First-principles data

TaNb3P4 (Pmm2), +2.4% biaxial strain in the (010) plane, other dimensions held by GGA-PBEsol => theoretical Eg 0.00 eV
1T-titanium(IV) selenide, pressure: 4 GPa by PBE+D3(BJ) => theoretical Eg 0.00 eV; vs experiment: TiSe2 (1T, normal state (1x1x1), P-3m1) at ambient pressure: band gap = 0.08 eV (300 K, ARPES)
TaSi4C3Ge2 (P3m1) by rVV10 => average DOS within approximately ±0.2 eV of the Fermi level 0.296 states/eV per atom
CuInPI (I2_12_12_1) by PET-OMat-S (machine-learned potential) => bulk elastic modulus 37 GPa
beta-brass (CuZn) (Pm-3m) by rSCAN => average DOS within approximately ±0.2 eV of the Fermi level 0.236 states/eV per atom, Fermi-surface average of vF 14.08 10⁵ m/s
elpasolite Rb2NaScF6 by optB86b-vdW (remark: doubtful: it includes the strain energy of another functional's geometry) => enthalpy of formation -3.49 eV atom⁻¹
HfN (hafnium mononitride) (P6_3/mmc), pressure: 15 GPa by GGA-PBEsol (remark: doubtful) => Fermi-surface average of vF 5.261 10⁵ m/s
MgFe10ZnO16 (Cm) by PBE+U => net magnetic moment μ 0.00 μ_B/atom
ZnGa2 (P4/mmm) by GGA-PBE (remark: doubtful) => average DOS within approximately ±0.2 eV of the Fermi level 0.301 states/eV per atom, Fermi-surface average of vF 12.96 10⁵ m/s
PbTa2O6 (lead metatantalate) (Pnma), +0.8% uniaxial deformation along [001] by PET-OMAD-S (machine-learned potential) => elastic strain energy 0.394 meV/atom, uniaxial stress σ (positive in tension) 1.177 GPa
RbCdSb (P4/nmm), ε_biax = -1.2% in the (001) plane by rSCAN => V/N 34.2 A^3/atom
Ca3Ag3PAs2 (P-6), +2.4% (0001) biaxial strain, out-of-plane dimension fixed by AM05 => theoretical Eg 0.00 eV
YbSi (Cmcm), ε_biax = +2% in the (100) plane by r²SCAN => V/N 23.5 A^3/atom
InAlNSb (P3m1), +2% uniaxial deformation along [0001] by DFT-LDA => V/N 21.0 A^3/atom
TaW3Se8 (Pmm2) by DFT-LDA (remark: doubtful: it includes the strain energy of another functional's geometry) => enthalpy of formation -0.66 eV atom⁻¹
NbRu2IrO8 (Imm2), pressure: 2.5 GPa by r²SCAN => largest Ir–ligand distance in the first coordination shell 1.992 Å, change in cell volume -0.910 %
Cu8SbAs3 (Amm2), ε_biax = +1% in the (010) plane by PET-OMAD-S (machine-learned potential) => elastic strain energy 1.462 meV/atom, average in-plane stress (tensile positive) 1.562 GPa
La2FeAlO6 (P4/mmm) by WC (remark: doubtful) => maximum site-projected spin moment 2.256 μB
rock-salt lithium fluoride by HSE06@PBE => theoretical minimum direct energy gap 11.04 eV; vs experiment: band gap = 13.7 eV (rock salt, mostly low-temperature values)
Mg3SnSi2N6 (P31m), ε_biax = +2% in the (11-20) plane by GGA-PBE => V/N 12.3 A^3/atom
IrSi (iridium monosilicide) (Pm-3m) by GGA-PBEsol => density ρ 13.83 g/cc, nearest-neighbor distance averaged over all atoms 2.580 Å, unit-cell edge length a 2.979 Å, minimum distance from Ir to any other atom 2.580 Å; vs experiment: IrSi (Pnma): density = 13.065 g/cm³ (X-ray)
CuBiCl4 (R-3m) by r²SCAN => conduction-band effective mass 0.95 m_e
LaFeCrO4 (R3m) by GGA-PBE => theoretical Eg 0.00 eV
CdTe (cadmium(II) telluride) (Fm-3m), in the unit cell of MnTe by PET-OMat-S (machine-learned potential) => shear modulus (VRH average) 30.04 GPa, Hill-averaged Young's modulus 82.74 GPa, c11 219.4 GPa, c12 58.56 GPa, c44 13.28 GPa, VRH Poisson's ratio 0.377; vs experiment: unstrained CdTe (F-43m): shear modulus = 14.2 GPa, Poisson's ratio = 0.4; unstrained CdTe (cubic, F-43m): Young's modulus = 36.52 GPa
zircon gadolinium orthovanadate, ε_biax = +2% in the (001) plane by GGA-PBE => V/N 14.5 A^3/atom; vs experiment: unstrained GdVO4 (I41/amd): volume = 13.86 Å³/atom (293 K, diffraction)
GeSi4C5 (I-4) by PBE0@PBE => theoretical minimum direct energy gap 3.625 eV
WGe2 (I4/mmm), -0.5% biaxial strain in the (100) plane by GGA-PBEsol => average DOS within approximately ±0.2 eV of the Fermi level 0.271 states/eV per atom, Fermi-surface average of vF 4.671 10⁵ m/s, elastic strain energy 0.980 meV/atom, average in-plane stress (tensile positive) -1.963 GPa
MnFePtCo (Pmmm), ε_biax = +1% in the (100) plane by GGA-PBEsol => net magnetic moment μ 0.00 μ_B/atom
Cu2GaInSe4 (I-4) by GGA-PBEsol => V/N 22.8 A^3/atom
AgCu2Al (F-43m) by DFT-LDA => V/N 13.1 A^3/atom
SnSi4C5 (P3m1), ε_biax = -2.4% in the (0001) plane by GW (G0W0 from PBE) => theoretical Eg 1.04 eV
GaAl2B3N6 (Amm2), at 4 GPa by PBE+D3(BJ) => unit-cell edge length a 5.757 Å, lattice parameter b 2.885 Å, c 14.97 Å, density ρ 3.207 g/cc, nearest-neighbor distance averaged over all atoms 1.660 Å, minimum first-shell distance around B 1.662 Å